vdW-DF-cx predicts that orthorhombic TaOBr₂ in Pmmn has a V/N of 22.8 Å3/atom.
r²SCANh, of the electrons alone, at long wavelengths predicts that CsHf6O2(CN2)3F15 in Cm has a real part of the refractive index of 1.634 and a birefringence magnitude of 0.287.
r²SCAN with the coupling to phonons predicts that cubic Ca₃CdO in Pm-3m (spin-orbit: if heavy) has a Sommerfeld constant from r2SCAN with any spin-orbit coupling correction included of 7.37 mJ/(mol K²).
r²SCAN predicts that CaCoO3 in Pnma has a maximum atomic magnetic moment μ_max of 0.97 μ_B, a magnetization of 0.00 T and a FM stabilisation energy against the most favourable competing order of -11 meV per magnetic atom.
In experiments on HfSiO4 (I41/amd), the thermal conductivity is 11 W/(m K) (polycrystal, 295 K). r²SCAN predicts that hafnon (HfSiO₄) (temperature: 300) has a LTC in the direction of easiest heat flow at 300 K from the phonon Boltzmann equation at the r2SCAN level of 22.25 W m⁻¹ K⁻¹, an average lattice thermal conductivity κL at 300 K without isotope scattering (Boltzmann transport equation, r2SCAN) of 20.45 W m⁻¹ K⁻¹, a relative weight of four-phonon processes in the scattering of heat-conducting phonons at 300 K (r2SCAN Boltzmann transport) of 3.2 %, a phonon mean free path at which the normalized cumulative κL reaches 0.5 (BTE with r2SCAN, T = 300 K) of 88.9 nm, a κL along a at 300 K (BTE, r2SCAN) of 19.34 W m⁻¹ K⁻¹ and a κL along b at 300 K (r2SCAN, phonon BTE) of 19.34 W m⁻¹ K⁻¹.
r²SCAN+U gives monoclinic Ag₂CuO₄ in Pc a V/N of 12.1 Å3/atom.
r²SCAN predicts that rhombohedral CuBeAlO₃ in R3m has a shear modulus G of 106 GPa and a Young's modulus of 270 GPa.
r²SCAN gives 2H-AgAlO₂ a bulk modulus of 175 GPa.
r²SCAN gives trigonal CeThON₂ in P3m1 a V/N of 15.4 Å3/atom.
r²SCAN with independent particles and G0W0's gap gives cubic HfSi in F-43m a variation of the optical absorption onset with polarisation of 0.00 eV, an electronic contribution to the relative permittivity at the independent-particle level of 19.61, a maximum theoretical power conversion efficiency (PCE) of a solar absorber layer 500 nm thick of 15.3 % and an absorption coefficient at 589 nm of 20.28 per μm.
r²SCAN+U gives Cd2NiMnO4 in P2/c a formation energy from the elements of -1.42 eV per atom.
r²SCAN predicts that tetragonal RbNbO₃ in P4mm has a calculated Kane parameter Ep for the transition across the lowest direct bandgap of 4.40 eV.
strained cells' levels (r²SCAN, without spin-orbit coupling) gives Mg4HgCd2ZnSb16 in P1 a valence-band deformation potential of 3.0 eV.
AMSET, without screening, in r²SCAN with spin-orbit coupling gives monoclinic CsGaP₂ in P2₁ (temperature: 900, carriers: holes, doping: 19) a μh (AMSET, 900 K) of 1 cm2/V·s, a thermoelectric power from AMSET for 10¹⁹ holes/cm³ at 900 K of 643 uV/K and an AMSET-calculated p-type power factor maximized over carrier concentration at 900 K of 11.2 μW/(cm K²).
isotropic Eliashberg theory in PBEsol predicts that orthorhombic NaBi₂ in Cmmm has a superconducting critical temperature Tc from the isotropic Eliashberg equations of 3.2 K.
r²SCAN+rVV10 predicts that rhombohedral CH₃NH₃Na₂InSi(BF₄)₂F₆ in R3m has a net magnetization of 0.00 μB/atom.
r²SCAN predicts that orthorhombic Mg₂MnCu₃Sb₂As in Imm2 has a net magnetization of 0.00 μB/atom.
HSE gives rhombohedral ordered SrMg₀.₅Cd₀.₅Sn₂O₆ in R3 a calculated band gap of 3.92 eV.
As measured, MnTa2O6 (Pbcn) has a static permittivity of 20.3 (ceramic, at microwave frequencies). PBEsol+U gives tapiolite-(Mn) (MnTa₂O₆) a total (electronic + ionic) dielectric constant of 35.9.
r²SCAN predicts that tetragonal ScAlCTe in P4₁ (remark: without LO-TO splitting) has a highest Γ-point phonon frequency of 752 cm^-1.
r²SCAN+rVV10 predicts that monoclinic CsTeO₂F in Cm has a net magnetization of 0.00 μB/atom.
r²SCAN gives the (105) facet of tetragonal Sn₄As₃Se in I4/mmm a surface energy γ of 0.41 J/m².
r²SCAN gives MnCo2Al3 in P4/mmm a V/N of 12.0 Å3/atom.
r²SCAN gives hexagonal Ag₃Zn₄Ga in P-6m2 a ρ of 8.70 g cm⁻³, an energy above the lowest-energy combination of other phases of 42 meV per atom, an E_coh per atom of 2.17 eV per atom and a density of states at the Fermi level of 0.22 per eV per atom.
Boltzmann equation in r²SCAN gives tetragonal K₂SnTe₅ in I4/mcm (temperature: 300) an isotropic average of the lattice thermal conductivity at 300 K at the r2SCAN level of 0.55 W m⁻¹ K⁻¹, a smallest principal value of the lattice thermal conductivity tensor at 300 K from the Boltzmann transport equation with r²SCAN of 0.37 W m⁻¹ K⁻¹, a κL anisotropy (max/min) at 300 K from the r²SCAN phonon BTE of 2.42, an average phonon linewidth-to-frequency ratio at 300 K from the Boltzmann transport equation with r2SCAN of 4.30 % and an off-diagonal fraction κOD/κL at 300 K (BTE, r2SCAN) of 20.00 %.
When Bi2Ti2O7 (Fd-3m) is measured, the static permittivity is 104. r²SCANh gives trigonal Bi₂Ti₂O₇ in P3₁ a total (electronic + ionic) dielectric constant of 98.6.
r²SCAN predicts that the (0001) surface of Co3RhSn3Ge3Te6 in R-3 (no spin) has a surface energy γ of 0.79 J/m².
r²SCAN predicts that the (210) facet of tetragonal CaIn₄Sn₄ in I4/mmm has a vacuum work function of 3.85 eV.
r²SCAN predicts that cubic Nb₆PtPb in Pm-3 has a net magnetization of 0.00 μB/atom.
perturbation theory (r²SCAN) predicts that hexagonal HfBr₂ in P6₃/mmc (temperature: 600, bands: hse06, carriers: holes, doping: 19) has an optical dielectric constant (AMSET input) of 9.0.
r²SCAN, from the optical spectrum predicts that TaS3 in P21/m has an intraband plasma energy ħω_p of 5.23 eV.
r²SCAN gives NiBeAs in F-43m a formation energy from the elements of -0.27 eV per atom.